Q: What does r2SCAN give for Zn (space group C2/m)?
A: The atomic volume is 14.5 Å^3/atom.
In the lab, Zn (P63/mmc) shows a volume of 15.21 Å³/atom (diffraction).

Task: estimate the WC result for ordered Mg0.5Hg0.5Se (space group P-4m2) (+1.2% isotropic strain within the (001) plane).
Answer: atomic volume 27.7 Å^3/atom

Q: What does PET-MAD-S 1.6 (machine-learned potential) give for Pd3 Pt1 Sr2 (space group R-3m)?
A: The atomic volume is 20.2 Å^3/atom.

Q: What does r2SCAN give for Ge1 I1 K1 O6 (space group P312) ([1-100] axis strained uniaxially by +2.4%)?
A: The atomic volume is 14.8 Å^3/atom.

Q: What does MS2 give for ordered KSe0.75S0.25 (space group P3m1)?
A: The atomic volume is 33.4 Å^3/atom.

Task: estimate the AM05 result for Cu3Au-type NbIr3.
Answer: atomic volume 14.6 Å^3/atom
Experimentally, it has a volume of 14.72 Å³/atom (diffraction).

Q: What does LDA give for Nb3WS8 (space group C2/m)?
A: The atomic volume is 17.3 Å^3/atom.

Task: estimate the HSE06 result for Al2 Mn7 (space group P-3m1) (remark: doubtful).
Answer: atomic volume 16.6 Å^3/atom